Simulation summary

CdZrCu4 (space group #216) by PET-OMat-S (machine-learned potential) → formation enthalpy -0.14 eV per atom
Ti3Mo5 (space group #65) by HSE06 → formation enthalpy -0.01 eV per atom
Rb2WOCl5 (space group #107) by r2SCAN+D3(BJ) → formation enthalpy -1.86 eV per atom
ZnTiTeO6 (space group #149) by r²SCAN → formation enthalpy -1.90 eV per atom
MgGa4As4Se (space group #160) by vdW-DF3-opt2 (remark: doubtful: it includes the strain energy of another functional's geometry) → formation enthalpy -0.49 eV per atom
Mg2SeTe (space group P3m1) by r²SCAN → formation enthalpy -1.24 eV per atom
MgCa2S3 (space group #71) by PBEsol → formation enthalpy -1.95 eV per atom
NbWMoC3 (space group #38) by PET-MAD-S 1.6 (machine-learned potential) → formation enthalpy -0.27 eV per atom
Ba2Ca2Zn2BiAs3 (space group #8) by r²SCAN → formation enthalpy -1.09 eV per atom
Ti4C3 (space group #139) by rev-vdW-DF2 (remark: doubtful: it includes the strain energy of another functional's geometry) → formation enthalpy -0.83 eV per atom
TiRhCu (space group #15) by AM05 (remark: doubtful: it includes the strain energy of another functional's geometry) → formation enthalpy -0.45 eV per atom
HfRu2Sb (space group #123) by PBEsol → formation enthalpy -0.44 eV per atom
Ga2AlIn2Sb5 (space group R3m) by PBEsol → formation enthalpy -0.08 eV per atom
Y2H2SOSe2 (space group #6) by MACE-MPA-0 (machine-learned potential) → formation enthalpy -1.60 eV per atom
KInSi (space group #187) by PBEsol → formation enthalpy -0.01 eV per atom
CsKAuSb (space group Ama2) by MACE-MPA-0 (machine-learned potential) → formation enthalpy -0.50 eV per atom
MgK2ZnH5F (space group #107) by RPA@r2SCAN → formation enthalpy -0.72 eV per atom
PbZn2CdSe2Te2 (space group Cm) by PET-OMat-S (machine-learned potential) → formation enthalpy -0.46 eV per atom
Sn3As4 (space group #220) by HSE06 → formation enthalpy 0.09 eV per atom
VAu3 (space group I4/mmm) by SevenNet-l3i5 (machine-learned potential) (remark: not the ground state; doubtful: it relaxed to a cell whose proportions differ from the given one's by over 8%) → formation enthalpy 0.06 eV per atom
Y3PdGa2 (space group P4/mmm) by HSE06 → formation enthalpy -0.79 eV per atom
ScRhPt2 (space group P4/mmm) by LDA (remark: doubtful: it includes the strain energy of another functional's geometry) → formation enthalpy -0.94 eV per atom
Bi2Te2Se (space group #11) by LDA → formation enthalpy -0.15 eV per atom [measured: Bi2Te2Se (R-3m): formation enthalpy = -102 kJ/mol (at 298 K, by electromotive force measurements)]
Ni3In (space group #139) by r2SCAN+rVV10 → formation enthalpy -0.03 eV per atom [measured: Ni3In (P63/mmc): formation enthalpy = -46.93 kJ/mol (298.15 K, experimental value quoted from Schmid)]
Pb2TiS3Se3 (space group #156) by MACE-MPA-0 (machine-learned potential) (remark: doubtful: it includes the strain energy of another functional's geometry) → formation enthalpy -0.34 eV per atom
SrAl2O4 (space group P21/m) by r²SCAN → formation enthalpy -3.27 eV per atom [measured: SrAl2O4 (α, P21): formation enthalpy = -2338.9 kJ/mol, or -3.463 eV/atom (298 K)]
MgSnF6 (space group C2/m) by PBEsol → formation enthalpy -2.91 eV per atom
BiF3 (space group #63) by MS2 → formation enthalpy -2.28 eV per atom [measured: BiF3 (phase not stated): formation enthalpy = -900 kJ/mol (298 K)]
CrAg8 (space group #139) by LDA (remark: doubtful: it includes the strain energy of another functional's geometry) → formation enthalpy 0.19 eV per atom
HfNbAsP (space group #187) by HSE06 (remark: doubtful: it includes the strain energy of another functional's geometry) → formation enthalpy -1.09 eV per atom
Mg2MnHf3Ir6 (space group #71) by vdW-DF (remark: doubtful: it includes the strain energy of another functional's geometry) → formation enthalpy -0.84 eV per atom
AlNbO4 (space group I-4m2), started as I-4m2 by RPA@r2SCAN → formation enthalpy -2.95 eV per atom